DFT results

crystal & space group & theory & formation energy [eV atom⁻¹] & measured \\
\hline
copper phosphide (CuP2) & P2_1/c & RPBE & -0.10 & formation enthalpy = -29 kcal/mol (298 K) \\
Be3Al2Si6O18 & P6/mcc & HSE06 & -2.96 & formation enthalpy = -9007 kJ/mol (beryl, 298 K) \\
ZnB12O14(OH)10 & P2_1/c & vdW-DF3-opt2 & -2.04 & - \\
monoclinic La2Ti2O7 & - & rVV10 & -3.56 & - \\
demicheleite-(Cl) (BiSCl) & - & r²SCAN0 & -0.75 & formation enthalpy = -208 kJ/mol (give or take 0.023, at 298 K, from decomposition pressures) \\
chromium carbide (Cr3C2) & Pnma & r²SCAN0 & 0.33 & formation enthalpy = -87.8 kJ/mol, or -0.182 eV/atom (orthorhombic, 298 K) \\
chromium germanide (Cr5Ge3) & I4/mcm & HSEsol & -0.07 & - \\
SmPO4 & P2_1/c & revPBE & -2.80 & formation enthalpy = -1966 kJ/mol (monazite, powder, 298.15 K, high temperature drop solution calorimetry) \\
Pd2Al intermetallic & Pnma & BEEF-vdW, with its ensemble's spread & -0.79 & - \\
zircon-type YCrO4 & - & B3LYP & -2.82 & - \\
cubic Laves phase ZrCo2 & - & BEEF-vdW & -0.29 & formation enthalpy = -107 kJ/mol (298 K, direct synthesis calorimetry) \\
iridium selenide (IrSe2) & Pnma & PBE+D3 & -0.34 & - \\
TiRh3 & Pm-3m & HSE06+D3 & -0.82 & - \\
orthorhombic PtGe & - & vdW-DF-cx & -0.48 & formation enthalpy = -90.79 kJ/mol (direct synthesis calorimetry) \\
BaSO4 & Pnma & MS2 & -2.33 & formation enthalpy = -1465 kJ/mol, or -2.531 eV/atom (298.15 K) \\
Pd3Si & Pnma & vdW-DF2 & -0.41 & formation enthalpy = -253 kJ/mol (298 K) \\
Sr2InNbO6 & P21/c & HSE06 & -2.70 & - \\
half-Heusler YNiSb & - & r2SCAN & -0.99 & - \\
CdSiO3 & P21/c & RPBE & -1.98 & formation enthalpy = -1189 kJ/mol (monoclinic, 298 K) \\
orthorhombic perovskite NdGaO3 & - & HSEsol & -2.87 & - \\
rubidium gold chloride (RbAuCl4) & C2/c & rev-vdW-DF2 & -1.08 & formation enthalpy = -614 kJ/mol (isoperibol solution calorimetry) \\
NaSc(SeO3)2 & Pnma & PBE0 & -1.78 & - \\
LiN3 & C2/m & r2SCAN & -0.16 & formation enthalpy = 2.6 kcal/mol, or 0.0282 eV/atom (298 K) \\
L12 PdAu3 & - & B3LYP & -0.10 & PdAu3 (alloy, Fm-3m): formation enthalpy = -32 kJ/mol (298 K, direct reaction calorimetry) \\